Simulation summary

* B1 KH: DFT (PBEsol) average volume per atom 22.0 Å3/atom [measured: volume = 23.15 Å³/atom (diffraction)]
* SrFe2ZrO6 [Imm2]: DFT (PBE) density of electronic states g(E) within roughly 0.2 eV on either side of the Fermi level 0.579 states/eV per atom, spin polarization near E_F -60.76 %, largest on-site spin moment 2.808 μB
* Ru2CoIrSi8 [R3m]: DFT (PBEsol) average volume per atom 14.3 Å3/atom
* WSO6 [P4mm]: DFT (PBEsol) lowest optical phonon frequency at Γ (imaginary shown as negative) -164.1 cm-1, average electronic part of the relative permittivity 5.365, mean long-wavelength refractive index 2.316
* TiPtS4 [P2/m]: RPBE calculated VBM–CBM gap 0.45 eV
* WVGe2 [Pmm2]: DFT-LDA density of electronic states g(E) within roughly 0.2 eV on either side of the Fermi level 0.683 states/eV per atom, average v_F 3.643 10⁵ m/s
* In2YAl3N6 [Cm], +0.5% biaxial strain in the (001) plane: DFT (PBEsol) distance from Y to its farthest first-shell neighbor 2.224 angstrom, ε_⊥ (normal to the (001) plane) -0.470 %
* TiSi2O6 [C222], (100) in-plane biaxial strain of -0.75%: PET-MAD-S 1.6 (machine-learned potential) strain energy 0.886 meV/atom, mean biaxial stress (tension positive) -1.158 GPa